Task: estimate the HSE06 result for TiCrCo (space group Amm2).
Answer: computed energy gap 0.0 eV

Task: estimate the r²SCAN shifted to the HSE06 gap result for Rb4Cd2PbSn (space group Amm2).
Answer: refractive index for 589 nm light polarised parallel to the a-axis 4.40, refractive index n along [010] at λ = 589 nm 2.35 and refractive index n in the crystallographic c direction at λ = 589 nm 4.90

Q: What does r²SCAN+rVV10 give for CsCoPuSe3 (space group Cmcm)?
A: The volume per atom is 30 Å³ per atom.

Task: estimate the r²SCAN+rVV10 result for C6H6BNO4 (space group P21/c).
Answer: volume per atom 10 Å³ per atom
In the lab, C6H6BNO4 (P21/c) shows a volume of 10.21 Å³/atom (150 K, diffraction).

Q: What does r2SCAN give for BaAgF4 (space group I4/mcm)?
A: The K/μ is 3.20, the longitudinal elastic wave velocity (vl) is 3.96 km/s, the speed of sound (transverse waves) is 1.86 km/s, the mean sound velocity vm is 2.09 km/s, the Debye temperature is 239 K and the minimum phonon thermal conductivity is 0.63 W/(m K).

Q: What does r2SCAN give for Mg3Pd2Ag2 (space group C2/m)?
A: The spectral position of the reflectivity minimum is 400 nm and the dip reflectance is 38 %.

Task: estimate the r²SCAN+rVV10 result for CsAtCl2 (space group R-3m).
Answer: shortest At–Cl bond length 2.63 Å and shortest Cs–Cl bond length 3.63 Å

Q: What does r2SCAN give for MgTiRuIr (space group F-43m)?
A: The computed energy gap is 0.0 eV.

Q: What does r²SCAN+U+rVV10 give for Rb3LiMn2Br8 (space group P-3m1)?
A: The computed energy gap is 4.1 eV.

Q: What does r2SCAN give for Co3Ge (space group P63/mmc)?
A: The volume dependence of the magnetic moment, ∂ln m/∂ln V is 1.25 and the bulk modulus is 188 GPa.

Task: estimate the r²SCAN+rVV10 result for Ba2Ag3AuBi4 (space group P-4m2).
Answer: barium 5p occupation number per atom 6.0, barium 5p band centre (filled states only, Fermi level at zero) -14.01 eV, silver 4d occupation number per atom 9.8, silver 4d band centre (filled states only, Fermi level at zero) -4.98 eV, gold 5d occupation number per atom 9.8 and gold 5d band centre (filled states only, Fermi level at zero) -4.36 eV

Task: estimate the r²SCAN+rVV10 result for K(H2SeO3)(HSeO3) (space group P21/c).
Answer: average Bader volume of K 18.9 Å3, average Bader volume of H 1.4 Å3, average Bader volume of Se 15.2 Å3 and average Bader volume of O 16.3 Å3

Q: What does HSE06 give for Cs2Co(CO3)2 (space group C2/m)?
A: The computed minimum vertical gap between the valence and conduction bands is 4.57 eV.

Task: estimate the r²SCAN+rVV10 result for Sn2Se3S (space group Pm).
Answer: K/μ 1.62, longitudinal elastic wave velocity (vl) 3.31 km/s, speed of sound (transverse waves) 1.92 km/s, mean sound velocity vm 2.13 km/s, Debye temperature 216 K and minimum phonon thermal conductivity 0.46 W/(m K)

Q: What does r2SCAN give for ScNi4Si (space group Cmmm)?
A: The ρ × λ (worst axis) is 12.9 ×10⁻¹⁶ Ω m².

Q: What does r2SCAN give for Ti4C2SbP (space group P-6m2)?
A: The shortest Ti–C bond length is 2.15 Å, the shortest Ti–P bond length is 2.50 Å and the shortest Ti–Sb bond length is 2.89 Å.

Q: What does r2SCAN give for Hf6ON (space group R-3)?
A: The CIELAB lightness L* is 75, the CIELAB a* is 0.00, the CIELAB b* is 1 and the chroma in the CIE L*a*b* colour space is 1.

Task: estimate the r²SCAN+rVV10 shifted to the HSE06 gap result for Rb2CuAuS2 (space group C2/m).
Answer: computed onset–gap separation (E_onset − E_gap) 0.03 eV, lowest photon energy with direct absorption coefficient α_dir ≥ 10 μm⁻¹ 2.45 eV, optical absorption coefficient for vertical transitions at a wavelength of 589 nm 0.00 per μm and ideal solar cell efficiency for a 0.5 μm thick absorber with direct absorption only 15.5 %

Task: estimate the r2SCAN result for NbCo2B4 (space group Immm).
Answer: average Bader charge of Nb 1.51 e, average Bader charge of Co 0.24 e and average Bader charge of B -0.50 e

Q: What does r2SCAN give for V3Mn (space group R-3m)?
A: The real part of the relative permittivity at 633 nm is 1.2 and the absorptive part ε2 of the complex permittivity for 633 nm light is 33.

Task: estimate the r2SCAN result for Ba3Pd2In3 (space group Cmcm).
Answer: ε2 at 3 eV excluding the intraband (Drude) term 7.6 and ε2 at 5 eV excluding the intraband (Drude) term 3.0

Q: What does r2SCAN give for Cu2Zn8Ga (space group C2/m)?
A: The gallium 4p occupation number per atom is 3.5 and the gallium 4p band centre (filled states only, Fermi level at zero) is -3.75 eV.

Task: estimate the r2SCAN result for CuMg4Al9Si9O36 (space group P2).
Answer: ∂Eg/∂p 5.6 meV/GPa, computed band gap volume deformation potential -0.72 eV, computed logarithmic volume derivative of the minimum direct bandgap -0.72 eV and bulk modulus 128 GPa

Task: estimate the r²SCAN+rVV10 result for Cs2ZnP2Se6 (space group P-1).
Answer: occupied Se 4p band center relative to the valence band maximum -1.92 eV

Q: What does r2SCAN give for BiNb2O6 (space group C2/m)?
A: The Bi-6s N(EF) per eV per Bi atom is 0.001, the Bi-6p N(EF) per eV per Bi atom is 0.16, the Nb-4d N(EF) per eV per Nb atom is 0.42 and the O-2p N(EF) per eV per O atom is 0.023.

Task: estimate the r2SCAN result for PrSn2 (space group Cmmm).
Answer: ε2 at 0.5 eV excluding the intraband (Drude) term 61, ε2 at 0.75 eV excluding the intraband (Drude) term 43, ε2 at 1 eV excluding the intraband (Drude) term 39, ε2 at 1.25 eV excluding the intraband (Drude) term 31, ε2 at 1.5 eV excluding the intraband (Drude) term 24 and ε2 at 2 eV excluding the intraband (Drude) term 18

Q: What does r²SCAN+U give for Sr2NbMoO6 (space group P21/c)?
A: The separation of the two highest valence bands in the VBM spin channel is 0.30 eV.

Q: What does r2SCAN give for Ca6SeS5 (space group C2/m)?
A: The valence-band separation Ev1 − Ev2 is 0.00 eV.

Task: estimate the r2SCAN result for LiGdAu2 (space group P63/mmc).
Answer: ρ × λ (worst axis) 20.3 ×10⁻¹⁶ Ω m²

Task: estimate the r2SCAN result for CrCoPt6 (space group P4/mmm).
Answer: computed band gap with SOC 0.00 eV

Q: What does r2SCAN give for Cu4Te2SeS (space group I-42m)?
A: The plasma frequency ωp is 4.46 eV, the Fermi velocity vF (rms) is 5.19 ×10⁵ m/s, the ρ0λ product is 14.2 ×10⁻¹⁶ Ω m², the lowest plasma frequency ωp is 3.71 eV, the largest principal plasma frequency is 4.78 eV and the ρλ along the most favorable axis is 12.6 ×10⁻¹⁶ Ω m².

Task: estimate the r2SCAN result for MgRh6Ge4 (space group P-6m2).
Answer: bulk elastic modulus 191 GPa